Computed values

When antifluorite K2O is calculated with PBEsol (remark: doubtful), the mean linear thermal expansion coefficient at 300 K is 33.12 10⁻⁶/K and the mean Grüneisen parameter at 300 K is 1.687. We ran PBEsol on trigonal GaGeHSr (P3m1) ((0001) in-plane biaxial strain of +1%) and found that its strain normal to the (0001) plane is -0.669 %. As measured, B2V (P6/mmm) has a volume of 7.93 Å³/atom (295 K, diffraction). We ran r2SCAN on AlB2-type B2V (P6/mmm) and found that its volume is 7.8 Å³ per atom. We ran r2SCAN on tetragonal CMo2NZr2 (I-4m2) and found that its volume is 14.4 Å³ per atom.